Simulation summary

the learned potential PET-OMATPES, at its own relaxed structure and not DFT's run on ZnCrF4 [P3] finished: equilibrium volume predicted by a machine-learned interatomic potential = 11.96 Å3/atom, E_f (MLIP energies, MLIP-relaxed geometries) = -2.693 eV per atom, MLIP energy above competing phases (MLIP-relaxed structures) = 43 meV/atom
the learned potential PET-MAD, at its own relaxed structure and not DFT's run on BaZrNbSe5 [P-1] finished: equilibrium volume predicted by a machine-learned interatomic potential = 30.19 Å3/atom, E_f (MLIP energies, MLIP-relaxed geometries) = -1.508 eV per atom, MLIP energy above competing phases (MLIP-relaxed structures) = 93 meV/atom
the learned potential PET-OMATPES, at its own relaxed structure and not DFT's run on BaFeN3 [Cmcm] finished: equilibrium volume predicted by a machine-learned interatomic potential = 14.89 Å3/atom, E_f (MLIP energies, MLIP-relaxed geometries) = -0.492 eV per atom, MLIP energy above competing phases (MLIP-relaxed structures) = -28 meV/atom
the learned potential PET-OMat, at its own relaxed structure and not DFT's run on TbInSb2 [P1] finished: equilibrium volume predicted by a machine-learned interatomic potential = 31.56 Å3/atom, E_f (MLIP energies, MLIP-relaxed geometries) = -0.496 eV per atom, MLIP energy above competing phases (MLIP-relaxed structures) = 132 meV/atom
the learned potential PET-MAD, at its own relaxed structure and not DFT's run on RhSi [Pnma] finished: equilibrium volume predicted by a machine-learned interatomic potential = 13.74 Å3/atom, E_f (MLIP energies, MLIP-relaxed geometries) = -0.842 eV per atom, MLIP energy above competing phases (MLIP-relaxed structures) = -49 meV/atom [lab value: RhSi (P213): formation enthalpy -122.17 kJ/mol; RhSi (P21/c): volume 13.04 Å³/atom (diffraction)]
the learned potential PET-MAD, at its own relaxed structure and not DFT's run on HfCu2 [I4/mmm] finished: equilibrium volume predicted by a machine-learned interatomic potential = 15.00 Å3/atom, E_f (MLIP energies, MLIP-relaxed geometries) = -0.135 eV per atom, MLIP energy above competing phases (MLIP-relaxed structures) = 44 meV/atom
the learned potential PET-OMATPES, at its own relaxed structure and not DFT's run on CoNi2P2 [P-3m1] finished: equilibrium volume predicted by a machine-learned interatomic potential = 12.74 Å3/atom, E_f (MLIP energies, MLIP-relaxed geometries) = -0.382 eV per atom, MLIP energy above competing phases (MLIP-relaxed structures) = 129 meV/atom
the learned potential PET-MAD, at its own relaxed structure and not DFT's run on ZrCu2 [P4/nmm] finished: equilibrium volume predicted by a machine-learned interatomic potential = 15.53 Å3/atom, E_f (MLIP energies, MLIP-relaxed geometries) = -0.107 eV per atom, MLIP energy above competing phases (MLIP-relaxed structures) = 77 meV/atom
the learned potential PET-MAD, at its own relaxed structure and not DFT's run on Cu2RuTe3 [Pm] finished: equilibrium volume predicted by a machine-learned interatomic potential = 21.22 Å3/atom, E_f (MLIP energies, MLIP-relaxed geometries) = -0.177 eV per atom, MLIP energy above competing phases (MLIP-relaxed structures) = 56 meV/atom
the learned potential PET-MAD, at its own relaxed structure and not DFT's run on Zn3MoO6 [P1] finished: equilibrium volume predicted by a machine-learned interatomic potential = 13.16 Å3/atom, E_f (MLIP energies, MLIP-relaxed geometries) = -1.751 eV per atom, MLIP energy above competing phases (MLIP-relaxed structures) = 106 meV/atom
the learned potential PET-MAD, at its own relaxed structure and not DFT's run on SbO2 [Cm] finished: equilibrium volume predicted by a machine-learned interatomic potential = 14.85 Å3/atom, E_f (MLIP energies, MLIP-relaxed geometries) = -1.320 eV per atom, MLIP energy above competing phases (MLIP-relaxed structures) = 154 meV/atom [lab value: SbO2 (Pna21): volume 12.90 Å³/atom (diffraction), formation enthalpy -453.6 kJ/mol, or -1.567 eV/atom (298 K, Kubaschewski thermochemical tables)]
the learned potential PET-MAD, at its own relaxed structure and not DFT's run on La2Rh3C2 [P1] finished: equilibrium volume predicted by a machine-learned interatomic potential = 17.09 Å3/atom, E_f (MLIP energies, MLIP-relaxed geometries) = -0.391 eV per atom, MLIP energy above competing phases (MLIP-relaxed structures) = 180 meV/atom
the learned potential PET-OMATPES, at its own relaxed structure and not DFT's run on LaVF7 [P-1] finished: equilibrium volume predicted by a machine-learned interatomic potential = 13.35 Å3/atom, E_f (MLIP energies, MLIP-relaxed geometries) = -3.716 eV per atom, MLIP energy above competing phases (MLIP-relaxed structures) = 3 meV/atom
the learned potential PET-MAD, at its own relaxed structure and not DFT's run on Cu7Si2 [P-3m1] finished: equilibrium volume predicted by a machine-learned interatomic potential = 11.62 Å3/atom, E_f (MLIP energies, MLIP-relaxed geometries) = -0.025 eV per atom, MLIP energy above competing phases (MLIP-relaxed structures) = 56 meV/atom
the learned potential PET-OMat, at its own relaxed structure and not DFT's run on Tb3V [Pbcm] finished: equilibrium volume predicted by a machine-learned interatomic potential = 27.80 Å3/atom, E_f (MLIP energies, MLIP-relaxed geometries) = 0.090 eV per atom, MLIP energy above competing phases (MLIP-relaxed structures) = 90 meV/atom
the learned potential PET-MAD, at its own relaxed structure and not DFT's run on YIrB [P212121] finished: equilibrium volume predicted by a machine-learned interatomic potential = 16.23 Å3/atom, E_f (MLIP energies, MLIP-relaxed geometries) = -0.861 eV per atom, MLIP energy above competing phases (MLIP-relaxed structures) = -38 meV/atom